First-principles data

* In2GaAlP4 (P3m1), P3m1 order with 40% unlike pairs: GFN1-xTB (tight binding) volume 23.9 Å³ per atom
* Ir2Pd2GeSi (P3m1): PET-OMat-S (machine-learned potential) shear modulus (Hill average) 45.81 GPa, Young's modulus (Hill average) 124.9 GPa, elastic constant C11 277.6 GPa, elastic constant C12 178.4 GPa, elastic constant C13 142.0 GPa, elastic constant C33 128.6 GPa
* TaIrAl₂ (I4̄m2, no. 119), +2.4% uniaxial strain along [110]: DFT-PBEsol calculated band gap 0.00 eV
* Hf₄Pt₃NiGe₄ (R3m, no. 160), on the lattice of Ti4Pt3NiGe4: optB88-vdW hole mass (harmonic mean over directions) 0.479 m_e
* In₂TeN (R3̄m, no. 166): DFT (r2SCAN) density 7.549 g/cm³, mean distance to the nearest neighbour 2.630 Å, lattice constant a 3.803 Å, lattice constant c 19.56 Å, mean distance from the N site to its 6 nearest neighbours 2.504 Å
* CuAu-I-type GaSb₀.₅As₀.₅, +2.25% biaxial strain in the (100) plane: PW91 energy relative to the unstrained cell 9.482 meV/atom, mean in-plane stress, positive in tension 2.377 GPa
* Fe2CoNi (Cmcm): PET-OMat-S (machine-learned potential) lowest optical phonon at the zone centre (negative if imaginary) 94.72 cm⁻¹
* rutile-type silica: hybrid DFT (HSE06) calculated smallest direct gap 7.110 eV [lab value: optical gap 8.75 eV (single crystal, 290 K, optical absorption threshold)]
* indium phosphate (P3₁21, no. 152), on the lattice of InAsO4: HSE06@PBE calculated band gap 4.99 eV [lab value: unstrained InPO4 (Cmcm): band gap 3.8 eV]
* ZnSnF6 (Pm): PBE+D3(BJ) elastic Debye temperature 261.5 K
* ordered W₀.₅Mo₀.₅N (P3m1, no. 156), -1.5% biaxial strain in the (10-10) plane: DFT-PBEsol volume 9.7 Å³ per atom
* AgCuAl (Imm2, no. 44), on the lattice of NiCuAl: DFT-PBE density of states within about 0.2 eV of the Fermi level 0.207 states/eV per atom, mean Fermi velocity 11.77 10⁵ m/s
* TiTaC₂ (Pmmn, no. 59), +2.4% uniaxial strain along [100]: WC density of states within about 0.2 eV of the Fermi level 0.305 states/eV per atom
* Mn₃Ni₃Sn₂ (Pm, no. 6), +1.2% uniaxial strain along [100]: DFT (r2SCAN) net moment 0.60 μB per atom [lab value: unstrained Ni1.5Mn1.5Sn (alloy, Fm-3m): saturation moment per atom 1 μB (3 K, SQUID M(H) extrapolated from 7 T to zero field)]
* MgCd₂CoO₄ (P3m1, no. 156): PBEsol+U (remark: not the ground state; doubtful) density of states within about 0.2 eV of the Fermi level 0.017 states/eV per atom
* hcp rhenium: PBE+rVV10L density of states within about 0.2 eV of the Fermi level 0.800 states/eV per atom, Drude plasma energy (mean over directions) 7.527 eV, Drude plasma energy (in the basal plane) 6.900 eV, Drude plasma energy (along c) 8.647 eV, resistivity times mean free path, ρλ (mean over directions) 5.993 10⁻¹⁶ Ω m², resistivity times mean free path, ρλ (in the basal plane) 7.101 10⁻¹⁶ Ω m²